Calculations on the bcc W (110) surface (film 4.5 angstroms in thickness) with PBE yield a work function of 4.55 eV. As measured, it has a work function of 5.25 eV (bcc, (110) face, thermionic emission).
Calculations on Mn3Co2IrGe6 (Cmmm) with LDA yield a calculated E_gap of 0.00 eV.
With r2SCAN, we obtain for PbTe (P6_3/mmc, hexagonal) a lattice constant a of 4.544 Å, a c-axis lattice parameter of 7.929 Å, a ρ_calc of 7.841 g/cm^3, an average nearest-neighbor distance of 3.288 Å and a smallest interatomic separation of 3.288 Å. As measured, PbTe (rock salt, Fm-3m) has a density of 8.2 g/cm³ (300 K).
Calculations on the AuSb2Sn2 (100) surface (Aea2, orthorhombic) (film 13.1 angstroms in thickness) with PBE+D3(BJ) yield a density of states within about 0.2 eV of the Fermi energy of 0.358 states/eV per atom.
Calculations on the (010) surface of SnSiO4 (Pc) (16.0 Å film) with PBEsol yield a conduction band minimum below the vacuum level of 5.62 eV.
With LDA, we obtain for O at the C position (OC) in rock-salt CZr (Fm-3m, cubic) (1/16 substitution) (remark: doubtful: it includes the strain energy of another functional's geometry) a ΔE_sub of -5.15 eV.
With PBE, we obtain for N2TaZr (P-3m1, trigonal) (remark: doubtful: it includes the strain energy of another functional's geometry) a ΔE_f of -1.12 eV/atom.
With rSCAN, we obtain for Ba at the Na position (BaNa) (11-fold site) in As3Cd2Na5 (I4/mmm, tetragonal) (dopant: Ba, 20%) a density of states within about 0.4 eV of the Fermi energy of 0.264 states/eV per atom.